DFT results

At the G0W0 with the Bethe-Salpeter equation (from r²SCAN) level, Mg$_3$TeO$_6$ (No. 148) (remark: estimated for the indirect exciton, with the direct one at 5.75 eV) shows a calculated optical energy gap from BSE on top of G0W0 of 5.51 eV. At the G0W0 with the Bethe-Salpeter equation (from r²SCAN) level, zircon-type YAsO4 (I41/amd) shows a calculated optical energy gap from BSE on top of G0W0 of 6.51 eV, a lowest G₀W₀-BSE excitation energy at Q = 0 of 6.51 eV and a calculated exciton binding energy included in the optical gap of 0.76 eV. At the G0W0 with the Bethe-Salpeter equation (from r²SCAN) level, Cs$_2$Li$_2$TiO$_4$ (No. 2) (remark: estimated for the indirect exciton, with the direct one at 5.29 eV) shows a calculated optical energy gap from BSE on top of G0W0 of 5.17 eV. According to G0W0 with the Bethe-Salpeter equation (from r²SCAN), YSc$_3$O$_6$ (No. 11) has a calculated optical energy gap from BSE on top of G0W0 of 4.51 eV, a lowest G₀W₀-BSE excitation energy at Q = 0 of 4.51 eV and a calculated exciton binding energy included in the optical gap of 0.40 eV. According to G0W0 with the Bethe-Salpeter equation (from r²SCAN), Bi$_2$GeO$_5$ (No. 36) has a calculated optical energy gap from BSE on top of G0W0 of 4.03 eV, a lowest G₀W₀-BSE excitation energy at Q = 0 of 4.03 eV and a calculated exciton binding energy included in the optical gap of 0.27 eV. Experimentally, Bi2GeO5 (orthorhombic, Cmc21) has an optical gap of 3.35 eV (powder, nanostructure, from absorption edge near 370 nm, nanosheet microflowers, UV-vis diffuse reflectance). At the G0W0 with the Bethe-Salpeter equation (from r²SCAN) level, pyrochlore La2Hf2O7 (Fd-3m) shows a calculated optical energy gap from BSE on top of G0W0 of 6.04 eV, a lowest G₀W₀-BSE excitation energy at Q = 0 of 6.04 eV and a calculated exciton binding energy included in the optical gap of 0.43 eV. In the lab, La2Hf2O7 (Fd-3m) shows a band gap of 5.6 eV (film, photoconductivity). At the G0W0 with the Bethe-Salpeter equation (from r²SCAN) level, TiO2-II (Pbcn) (remark: estimated for the indirect exciton, with the direct one at 3.84 eV) shows a calculated optical energy gap from BSE on top of G0W0 of 3.76 eV. When TiO2 (Pbcn) is measured, the band gap is 3.18 eV (powder, nanostructure, valence-loss EELS and UV-VIS diffuse reflectance). At the G0W0 with the Bethe-Salpeter equation (from r²SCAN) level, ferroelectric orthorhombic ZrO$_2$ (remark: estimated for the indirect exciton, with the direct one at 5.38 eV) shows a calculated optical energy gap from BSE on top of G0W0 of 5.23 eV. Experimentally, ZrO2 (phase not stated) has a band gap of 5.6 eV. At the G0W0 with the Bethe-Salpeter equation (from r²SCAN) level, Sr$_8$Ga$_8$O$_{19}$ (No. 8) shows a calculated optical energy gap from BSE on top of G0W0 of 3.54 eV and a calculated exciton binding energy included in the optical gap of 0.41 eV. According to G0W0 with the Wannier-Mott model (from r²SCAN), Tm3Cu3Sb4 (I-43d) (remark: with the binding by the Wannier-Mott model; 4f levels left out) has a calculated optical energy gap from BSE on top of G0W0 of 0.78 eV and a lowest G₀W₀-BSE excitation energy at Q = 0 of 0.82 eV. According to G0W0 with the Bethe-Salpeter equation (from r²SCAN), CdMoTeO6 (P-421m) has a calculated optical energy gap from BSE on top of G0W0 of 4.23 eV, a lowest G₀W₀-BSE excitation energy at Q = 0 of 4.30 eV and a calculated exciton binding energy included in the optical gap of 0.82 eV. Experiment gives it a band gap of 3.59 eV (tetragonal). According to G0W0 with the Wannier-Mott model (from r²SCAN), Mo2SeS3 (P21/m) (remark: estimated for the indirect exciton, with the direct one at 1.75 eV, and with the binding by the Wannier-Mott model) has a calculated optical energy gap from BSE on top of G0W0 of 1.25 eV. Measurements on Mo2SeS3 (alloy, P63/mmc) find an optical gap of 1.79 eV (1 layer, photoluminescence). At the G0W0 with the Bethe-Salpeter equation (from r²SCAN) level, HfSi$_2$O$_6$ (No. 72) (remark: estimated for the indirect exciton, with the direct one at 7.35 eV) shows a calculated optical energy gap from BSE on top of G0W0 of 7.10 eV. According to G0W0 with the Wannier-Mott model (from r²SCAN), BaHfN$_2$ (No. 129) (remark: with the binding by the Wannier-Mott model) has a calculated optical energy gap from BSE on top of G0W0 of 2.41 eV and a lowest G₀W₀-BSE excitation energy at Q = 0 of 2.42 eV. Experiment gives it a band gap of 2.17 eV (polycrystal, optical absorption edge). At the G0W0 with the Wannier-Mott model (from r²SCAN) level, TlDyS$_2$ (No. 166) (remark: estimated for the indirect exciton, with the direct one at 3.80 eV, and with the binding by the Wannier-Mott model; 4f levels left out) shows a calculated optical energy gap from BSE on top of G0W0 of 2.48 eV. At the G0W0 with the Bethe-Salpeter equation (from r²SCAN) level, SiNCl (No. 29) shows a calculated optical energy gap from BSE on top of G0W0 of 7.23 eV, a lowest G₀W₀-BSE excitation energy at Q = 0 of 7.23 eV and a calculated exciton binding energy included in the optical gap of 1.06 eV. According to G0W0 with the Bethe-Salpeter equation (from r²SCAN), rock-salt CaSe (No. 225) (remark: estimated for the indirect exciton, with the direct one at 4.77 eV) has a calculated optical energy gap from BSE on top of G0W0 of 3.74 eV. As measured, it has a band gap of 3.85 eV. At the G0W0 with the Bethe-Salpeter equation (from r²SCAN) level, Cs4BaI6 (R-3c) shows a calculated optical energy gap from BSE on top of G0W0 of 5.52 eV, a lowest G₀W₀-BSE excitation energy at Q = 0 of 5.52 eV and a calculated exciton binding energy included in the optical gap of 0.82 eV. According to G0W0 with the Bethe-Salpeter equation (from r²SCAN), SrCaLaBiO$_6$ (No. 7) (remark: estimated for the indirect exciton, with the direct one at 3.88 eV) has a calculated optical energy gap from BSE on top of G0W0 of 3.65 eV. According to G0W0 with the Bethe-Salpeter equation (from r²SCAN), CsK$_2$PdF$_5$ (No. 127) has a calculated optical energy gap from BSE on top of G0W0 of 1.79 eV, a lowest G₀W₀-BSE excitation energy at Q = 0 of 1.79 eV and a calculated exciton binding energy included in the optical gap of 4.64 eV. At the G0W0 with the Bethe-Salpeter equation (from r²SCAN) level, SrTi(PO4)2 (C2/c) shows a calculated optical energy gap from BSE on top of G0W0 of 4.16 eV, a lowest G₀W₀-BSE excitation energy at Q = 0 of 4.16 eV and a calculated exciton binding energy included in the optical gap of 1.39 eV. When SrTi(PO4)2 (phase not stated) is measured, the optical gap is 3.6 eV (UV absorption edge, UV-Vis absorption). According to G0W0 with the Wannier-Mott model (from r²SCAN), In2Ge2O7 (Fd-3m) (remark: with the binding by the Wannier-Mott model) has a calculated optical energy gap from BSE on top of G0W0 of 3.30 eV and a lowest G₀W₀-BSE excitation energy at Q = 0 of 3.39 eV. In experiments on In2Ge2O7 (C2/m), the band gap is 4.43 eV. At the G0W0 with the Bethe-Salpeter equation (from r²SCAN) level, Y$_3$AlO$_6$ (No. 36) (remark: estimated for the indirect exciton, with the direct one at 6.21 eV) shows a calculated optical energy gap from BSE on top of G0W0 of 6.07 eV. At the G0W0 with the Bethe-Salpeter equation (from r²SCAN) level, RbYBr$_4$ (No. 15) shows a calculated optical energy gap from BSE on top of G0W0 of 5.31 eV, a lowest G₀W₀-BSE excitation energy at Q = 0 of 5.38 eV and a calculated exciton binding energy included in the optical gap of 1.70 eV. According to G0W0 with the Bethe-Salpeter equation (from r²SCAN), ZrGe$_2$O$_6$ (No. 15) has a calculated optical energy gap from BSE on top of G0W0 of 6.15 eV, a lowest G₀W₀-BSE excitation energy at Q = 0 of 6.16 eV and a calculated exciton binding energy included in the optical gap of 0.84 eV. At the G0W0 with the Bethe-Salpeter equation (from r²SCAN) level, SrSn$_2$O$_3$ (No. 54) (remark: estimated for the indirect exciton, with the direct one at 3.34 eV) shows a calculated optical energy gap from BSE on top of G0W0 of 3.16 eV. At the G0W0 with the Bethe-Salpeter equation (from r²SCAN) level, Ga2MoO6 (Pbcn) shows a calculated optical energy gap from BSE on top of G0W0 of 2.71 eV, a lowest G₀W₀-BSE excitation energy at Q = 0 of 2.71 eV and a calculated exciton binding energy included in the optical gap of 0.56 eV. At the G0W0 with the Bethe-Salpeter equation (from r²SCAN) level, BaZnO$_2$ (No. 152) shows a calculated optical energy gap from BSE on top of G0W0 of 4.07 eV, a lowest G₀W₀-BSE excitation energy at Q = 0 of 4.08 eV and a calculated exciton binding energy included in the optical gap of 0.32 eV. According to G0W0 with the Bethe-Salpeter equation (from r²SCAN), monoclinic Ga$_2$O$_3$ (remark: estimated for the indirect exciton, with the direct one at 4.70 eV) has a calculated optical energy gap from BSE on top of G0W0 of 4.61 eV. Measurements on it find a band gap of 4.6 eV (β). According to G0W0 with the Bethe-Salpeter equation (from r²SCAN), K$_4$Hf$_5$O$_{12}$ (No. 164) has a calculated optical energy gap from BSE on top of G0W0 of 4.96 eV, a lowest G₀W₀-BSE excitation energy at Q = 0 of 4.96 eV and a calculated exciton binding energy included in the optical gap of 0.43 eV. According to G0W0 with the Bethe-Salpeter equation (from r²SCAN), wolframite InTaO4 (P2/c) (remark: estimated for the indirect exciton, with the direct one at 5.26 eV) has a calculated optical energy gap from BSE on top of G0W0 of 5.06 eV.